Calculated properties

compound & symmetry & case & theory & remark & result & experiment \\
\hline
L12 YIn$_3$ & - & - & DFT-LDA & - & N(E) within ~0.2 eV of E$_F$ 0.467 states/eV per atom; polycrystalline shear modulus in the Voigt-Reuss-Hill approximation 32.30 GPa; polycrystalline Young's modulus (Hill) 84.12 GPa; elastic stiffness coefficient c$_{11}$ 111.1 GPa; elastic stiffness coefficient c$_{12}$ 50.78 GPa; elastic stiffness coefficient c$_{44}$ 33.81 GPa & - \\
Mg$_2$ZnO$_3$ & No. 164 & uniaxial strain ε = -3.6% along [0001] & r2SCAN meta-GGA & - & total energy per atom referenced to zero strain 12.11 meV/atom; uniaxial tensile stress (negative in compression) -11.27 GPa & - \\
WMoSe3Te & P3m1 & -1.5% uniaxial strain along [1-100] & DFT-LDA & - & mean atomic volume 20 Å3/atom & - \\
NiFe & No. 221 & - & DFT (PBEsol) & - & mean atomic volume 11 Å3/atom & NiFe (P4/mmm): volume = 11.49 Å³/atom (diffraction) \\
MnFeCo$_3$Ni$_3$ & No. 166 & -1.5% equibiaxial strain in (0001) & DFT (PBEsol) & - & net magnetic moment μ 1.3 μB/atom & - \\
Ga4TeSe2S & P3m1 & P3m1 order with 0% unlike pairs & PBE+D3(BJ) & - & lattice parameter a 3.819 Å; lattice parameter c 15.86 Å; D$_{calc}$ 4.944 g/cm3; mean nearest-neighbour distance 2.473 Å & - \\
tetragonal perovskite BaTiO$_3$ & - & uniaxial strain ε = +2.4% along [110] & SevenNet-l3i5 (machine-learned potential) & - & mean atomic volume 14 Å3/atom & unstrained BaTiO3 (P4mm): volume = 12.86 Å³/atom (diffraction) \\
In$_4$TeSe$_2$S & No. 156 & - & PET-MAD-S 1.6+D3(BJ) (machine-learned potential) & without LO-TO splitting & highest phonon wavenumber at q = 0 (without LO–TO splitting) 263 cm^-1 & - \\
InCu$_7$O$_4$ & No. 12 & - & DFT (PBE) & - & lattice parameter a 6.415 Å; b lattice parameter 6.055 Å; lattice parameter c 9.219 Å; D$_{calc}$ 5.862 g/cm3; mean nearest-neighbour distance 1.909 Å; β (conventional cell) 99.33 deg & - \\
AsTaSe$_4$ & - & freestanding sheet & HSE06 hybrid DFT & - & computed energy band gap 0.0 eV & - \\
Eu6Ag8Cu15 & Fm-3m & - & PBE+U & - & net magnetic moment μ 1.5 μB/atom & - \\
Cd$_2$STe & No. 12 & - & DFT (PBEsol) & - & average of the 6 shortest interatomic distances from the Cd site 2.870 Å & - \\
BiGaSe2Te & Cm & - & optB88-vdW & - & reciprocal of the direction-averaged inverse hole effective mass 0.295 m0 & - \\
chalcopyrite CuInSe$_2$ & No. 122 & - & DFT-LDA & without LO-TO splitting & highest phonon wavenumber at q = 0 (without LO–TO splitting) 220 cm^-1 & highest zone-centre phonon = 212 cm⁻¹ (unpolarised far-infrared reflectivity) \\
Pb$_2$TiVS$_6$ & No. 25 & - & DFT-LDA & - & net magnetic moment μ 0.1 μB/atom & - \\
GeSiO$_4$ & No. 47 & - & MACE-MPA-0 (machine-learned potential) & - & mean atomic volume 9 Å3/atom & - \\
InBSb$_2$ & No. 160 & - & r2SCAN meta-GGA & - & N(E) within ~0.2 eV of E$_F$ 0.139 states/eV per atom & - \\
B20 MnSi & P213 & +1.6% uniaxial strain along [111], other dimensions held & DFT (PBEsol) & - & N(E) within ~0.2 eV of E$_F$ 0.666 states/eV per atom; spin polarization around the Fermi energy -42.92 %; largest on-site spin moment 1.022 μB; total energy per atom referenced to zero strain 3.398 meV/atom; uniaxial tensile stress (negative in compression) 6.518 GPa & unstrained MnSi (B20, P213): ordered moment = 0.4 μB (for Mn, approximate, low-temperature helical phase) \\
Mg$_2$PtPb & No. 194 & pressure: 2 GPa & WC & - & N(E) within ~0.2 eV of E$_F$ 0.192 states/eV per atom & - \\
MnSe & No. 129 & - & rev-vdW-DF2 & - & N(E) within ~0.2 eV of E$_F$ 0.561 states/eV per atom; average band velocity magnitude at E$_F$ 2.728 10⁵ m/s; spin polarization around the Fermi energy 33.59 %; largest on-site spin moment 1.473 μB; free-carrier plasma energy averaged over all directions 2.699 eV; Drude ħω_p (ab-plane component) 3.245 eV & - \\
Ca$_4$NSbBr$_2$ & No. 119 & pressure: 1 GPa & optB86b-vdW & - & electron effective mass m* 0.41 m0 & - \\
VNbO$_4$ & No. 65 & -0.5% equibiaxial strain in (100) & DFT (PBEsol) & - & net magnetic moment μ 0.3 μB/atom & - \\
BaSr$_2$MgGe$_2$O$_8$ & No. 164 & -1.5% equibiaxial strain in (0001) & rigid-ion Morse (force field) & - & mean atomic volume 14 Å3/atom & - \\
Mg2CdZn3O6 & Cm & -1.5% uniaxial strain along [001] & vdW-DF-cx & - & reciprocal of the direction-averaged inverse hole effective mass 0.743 m0; total energy per atom referenced to zero strain 0.831 meV/atom; uniaxial tensile stress (negative in compression) -1.325 GPa & - \\
Mg$_3$InAlO$_6$ & No. 160 & pressure: 10 GPa & DFT (PBEsol) & - & reciprocal of the direction-averaged inverse hole effective mass 3.764 m0 & - \\
Zn$_2$SSe & No. 156 & -1.2% equibiaxial strain in (0001) & DFT (PBEsol) & without LO-TO splitting & highest phonon wavenumber at q = 0 (without LO–TO splitting) 337 cm^-1 & - \\
Hf$_2$SnSiO$_8$ & No. 119 & uniaxial strain ε = +1.2% along [110] & DFT (PBE) & - & total energy per atom referenced to zero strain 0.703 meV/atom; uniaxial tensile stress (negative in compression) 1.540 GPa & - \\
CdMgZn$_2$Se$_4$ & No. 111 & +2.4% biaxial strain parallel to (110), zero out-of-plane strain & DFT (PBE) & - & computed E$_g$ (direct) 0.994 eV & - \\
low quartz (SiO$_2$) & - & +1.5% biaxial strain parallel to (0001), zero out-of-plane strain & PBE+D4 & - & computed energy band gap 5.5 eV & unstrained SiO2 (hexagonal, P3121): band gap = 8.9 eV (direct) \\
ZrVSe$_2$Te$_2$ & - & freestanding sheet, ε$_{biax}$ = +1.6% in plane & DFT (PBEsol) & - & N(E) within ~0.2 eV of E$_F$ 0.588 states/eV per atom; spin polarization around the Fermi energy 71.73 %; largest on-site spin moment 1.317 μB; total energy per atom referenced to zero strain 3.599 meV/atom; mean in-plane 2D stress (positive = tensile) 0.961 N/m & - \\
YScN$_2$ & No. 123 & uniaxial strain ε = -4.5% along [100] & DFT (PBEsol) & - & lattice parameter c 4.710 Å; D$_{calc}$ 5.378 g/cm3; mean nearest-neighbour distance 2.305 Å; smallest first-neighbour distance of nitrogen 2.305 Å; maximum distance from N to its first-shell neighbors 2.355 Å; average strain perpendicular to the loading direction 0.939 % & - \\
W$_2$Mo$_2$S$_7$Se & No. 156 & -0.5% equibiaxial strain in (0001) & PBE+D3(BJ) & - & strain perpendicular to the (0001) plane 0.179 % & - \\